1. MgZn$_4$Te$_5$ in No. 82: r2SCAN+rVV10 cell volume per atom 29 Å³ per atom
2. TiNF in No. 129: r²SCAN cell volume per atom 12 Å³ per atom
3. Na$_2$PtBr$_6$ in No. 148: r2SCAN+rVV10 cell volume per atom 27 Å³ per atom
4. CaPt in No. 62: r²SCAN cell volume per atom 23 Å³ per atom
5. ThO$_2$ in No. 225: r2SCAN+U cell volume per atom 15 Å³ per atom [measured: volume = 14.63 Å³/atom (diffraction)]
6. KCdP in No. 194: r²SCAN cell volume per atom 28 Å³ per atom
7. CaB$_2$C$_6$ in No. 42: r²SCAN cell volume per atom 11 Å³ per atom
8. La$_2$YO$_4$F in No. 166: HSE06 cell volume per atom 16 Å³ per atom
9. Ta2NbSi in I-4: GGA-PBE cell volume per atom 17 Å³ per atom
10. ZrTiCu$_2$ in No. 156: GGA-PBE cell volume per atom 16 Å³ per atom
11. alpha-ThC$_2$ in No. 15: r2SCAN+rVV10 cell volume per atom 16 Å³ per atom [measured: volume = 14.69 Å³/atom (diffraction)]
12. NbV$_2$O$_6$ in No. 136: r²SCAN cell volume per atom 11 Å³ per atom
13. Ba2CoO3 in P4/nmm: r²SCAN cell volume per atom 17 Å³ per atom
14. Mn$_2$Fe$_3$F$_{15}$ in No. 15: r2SCAN+U cell volume per atom 13 Å³ per atom
15. Th$_3$B$_2$C$_3$ in No. 10: r²SCAN cell volume per atom 16 Å³ per atom
16. orthorhombic ZnAs: r²SCAN cell volume per atom 19 Å³ per atom [measured: volume = 19.46 Å³/atom (100 K, diffraction)]
17. NaGaGeAs2 in P63mc: r²SCAN cell volume per atom 23 Å³ per atom
18. Dy$_2$MgPd$_2$ in No. 127: GGA-PBE cell volume per atom 22 Å³ per atom
19. LiNiN in No. 26: r²SCAN cell volume per atom 13 Å³ per atom
20. Li2TiF4 in Fd-3m: r2SCAN+U cell volume per atom 11 Å³ per atom
21. Cr(OH)F$_2$·H$_2$O in No. 4: r2SCAN+U+rVV10 cell volume per atom 9 Å³ per atom
22. Mn6P2Se3 in R-3m: r2SCAN+rVV10 cell volume per atom 18 Å³ per atom
23. V$_6$ReHg in No. 200: r²SCAN cell volume per atom 14 Å³ per atom
24. Cs4FeS2I2 in Immm: r2SCAN+rVV10 cell volume per atom 41 Å³ per atom
25. EuRu$_2$As$_2$ in No. 139: r²SCAN cell volume per atom 19 Å³ per atom
26. SrCO3 in R3m: r²SCAN cell volume per atom 13 Å³ per atom [measured: SrCO3 (Pnma): volume = 12.76 Å³/atom (diffraction)]
27. CsCoF4 in P4/mmm: GGA-PBE cell volume per atom 17 Å³ per atom [measured: CsCoF4 (I-4c2): volume = 16.57 Å³/atom (diffraction)]
28. TiTe in No. 129: r²SCAN cell volume per atom 31 Å³ per atom [measured: TiTe (P63/mmc): volume = 20.34 Å³/atom (diffraction)]
29. CrMnSi$_2$P$_4$ in No. 7: r²SCAN cell volume per atom 20 Å³ per atom
30. Hf$_2$W$_2$Os$_3$ in No. 139: r²SCAN cell volume per atom 16 Å³ per atom
31. Ti$_4$Co$_7$Si$_4$ in No. 215: r²SCAN cell volume per atom 12 Å³ per atom
32. Li2Mn3F12 in C2: GGA-PBE cell volume per atom 11 Å³ per atom